Crystal; Space group; System; Theory; Volume per atom [Å^3/atom]; measured
Br1 Ni2 P1; P-4m2, tetragonal; -; PBEsol; 16.7; -
Ag1 Al1 Ni1 Ru1; F-43m, cubic; -; SevenNet-0 (machine-learned potential); 14.2; -
ordered Ta0.2Nb0.8C; Amm2, orthorhombic; -; PBEsol; 11.3; -
tin monosulfide; P6_3/mmc, hexagonal; -; PET-MAD-S 1.6 (machine-learned potential); 25.1; SnS (Pnma): volume = 24.31 Å³/atom (diffraction)
La3Mn3Al2C2; P-4m2; at 12 GPa; MACE-MPA-0 (machine-learned potential); 17.1; -
Cu2 Mg1 O4; I4_1/a, tetragonal; pressurized to 1.5 GPa; SevenNet-l3i5 (machine-learned potential); 9.9; -
Au2 In1 Pd1; Pmmm, orthorhombic; -; rev-vdW-DF2; 17.5; -
zincblende Si0.5Ge0.5; F-43m, cubic; pressurized to 2 GPa; r²SCAN; 20.8; -
CrSb2; Fdd2; -; PBE; 23.1; CrSb2 (Pnnm): volume = 22.59 Å³/atom (diffraction)
ordered AlSe0.5S0.5; P-6m2, hexagonal; +1.5% isotropic strain within the (0001) plane; PBEsol+D3(BJ); 22.4; -
4H-silicon carbide; -; under uniaxial strain of +2.4% in the [1-100] direction; CHGNet 0.3.0 (machine-learned potential); 10.6; unstrained SiC (R3m): volume = 10.35 Å³/atom (diffraction)
β-In2Se3; R-3m; -; vdW-DF-C09; 25.2; volume = 27.85 Å³/atom (diffraction)